DFT results

Q: What does DFT-r2SCAN give for trigonal CaY₅As₄ in P-3m1?
A: The volume is 28.3 Å³ per atom.

Task: estimate the DFT-r2SCAN result for LiTi2WIn2 in P4/mmm.
Answer: volume 17.7 Å³ per atom

Task: estimate the DFT-r2SCAN result for Li4UO5 in I4/m.
Answer: volume 9.9 Å³ per atom

Q: What does DFT-r2SCAN give for orthorhombic stannous fluoride in Fdd2?
A: The volume is 18.6 Å³ per atom.
In experiments on SnF2 (P212121), the volume is 18.11 Å³/atom (diffraction).

Q: What does r2SCAN+rVV10 give for La2IrAs in Fm-3m?
A: The volume is 24.3 Å³ per atom.

Task: estimate the DFT (LDA) result for hexagonal potassium tetrafluoroaluminate in P-62m.
Answer: volume 12.8 Å³ per atom
Experiment gives KAlF4 (P4/mbm) a volume of 13.06 Å³/atom (diffraction).

Q: What does r2SCAN+rVV10 give for cubic Cu₂PdSn in F-43m?
A: The volume is 14.6 Å³ per atom.

Q: What does DFT-r2SCAN give for cubic Ca₂CoRhH₆ in Fm-3m?
A: The volume is 9.1 Å³ per atom.

Task: estimate the DFT-r2SCAN result for trigonal NaW₃O₉ in P-3m1.
Answer: volume 12.9 Å³ per atom

Q: What does DFT-PBEsol give for CsNb9S18 in P-6m2?
A: The volume is 27.2 Å³ per atom.

Q: What does DFT-r2SCAN give for Nb3SiB5 in P-62m?
A: The volume is 10.2 Å³ per atom.

Task: estimate the DFT-r2SCAN result for KGe3TaO9 in P-6c2.
Answer: volume 15.4 Å³ per atom
In the lab, KGe3TaO9 (P-6c2) shows a volume of 15.25 Å³/atom (diffraction).